Computed values

With DD-PBE0, we obtain for Al₃InP₃Sb [Pmm2, no. 25] (+3% (001) biaxial strain, out-of-plane dimension fixed) a calculated direct band gap of 1.528 eV. Calculations on La₂MgO₆Si [C2/m, no. 12] with DD-RSH-CAM yield a calculated direct band gap of 6.427 eV. Calculations on Al₃As₂B₂P₃ [R3m, no. 160] ((0001) in-plane biaxial strain of -1.5%) with HSEsol yield a cell volume per atom of 17 Å3/atom. Calculations on weberite-type La3TaO7 [Cmcm] with DFT (r2SCAN) yield a length of lattice vector a of 11.20 Å, a unit-cell parameter b of 7.579 Å, a lattice parameter c of 7.778 Å, a density ρ of 7.140 g cm⁻³, a mean NN distance of 2.160 Å and a d_min(Ta–first shell) of 1.992 Å. Calculations on ordered MgSe₀.₇₅S₀.₂₅ [P6₃mc, no. 186] with PET-OMat-S (machine-learned potential) yield a cell volume per atom of 26 Å3/atom. With r²SCAN+D4, we obtain for Cd₂Hg₃ZnS₆ (cadmium mercury zinc sulfide) [Cm, no. 8] a directional harmonic mean hole mass ⟨1/mh*⟩⁻¹ of 0.260 m₀. With TM, we obtain for CrB-type BNi (uniaxial strain ε = -1.5% along [010]) a cell volume per atom of 8 Å3/atom. Experiment gives unstrained BNi (Cmcm) a volume of 8.02 Å³/atom (diffraction). Calculations on LiGaSe₂ (lithium gallium selenide) [I-42d, no. 122] with r²SCAN+D3(BJ)-ATM (remark: without LO-TO splitting) yield a top zone-centre optical mode of 352 cm-1. Calculations on NbSnO4 [P213] with DFT-PBEsol yield a cell volume per atom of 14 Å3/atom. With hybrid DFT (HSE06), we obtain for Cd₃Hg₂Zn₃S₈ (cadmium mercury zinc sulfide) [P3m1, no. 156] (-3% (0001) biaxial strain, out-of-plane dimension fixed) a mean NN distance of 2.401 Å, a d_min(Cd–first shell) of 2.473 Å and a longest Cd bond length in the first coordination shell of 2.492 Å. With DFT-PBEsol, we obtain for intermetallic MgTaNi₂ [Fm-3m, no. 225] (with the lattice vectors of MgTaRu₂) a density of states within about 0.2 eV of the Fermi energy of 0.924 states/eV per atom, a mean Fermi speed of 3.087 10⁵ m/s and a max. atomic spin moment ms of 0.000 Bohr magnetons. With DFT-PBEsol, we obtain for intermetallic CuAuIn₂ [P4/mmm, no. 123] (pressurized to 10 GPa) a lowest q = 0 optical phonon frequency ν_opt (minus sign if imaginary) of 79.39 cm-1. Calculations on Al₂As₂CdO₂Zn [P2₁, no. 4] with GW (G0W0 from r²SCAN) yield a calculated energy band gap of 1.4 eV. With PET-OMAD-S (machine-learned potential), we obtain for Al₄As₃N [Amm2, no. 38] a cell volume per atom of 19 Å3/atom. With RS-DDH, we obtain for Ba2MgN6C6O6 [R-3] a calculated energy band gap of 6.9 eV. Calculations on ordered W₀.₂₅Mo₀.₇₅S₂ [P-6m2, no. 187] (applied [1-100]–[0001] shear of +1.12%) with r²SCAN+D3(BJ) (remark: without LO-TO splitting) yield a top zone-centre optical mode of 476 cm-1.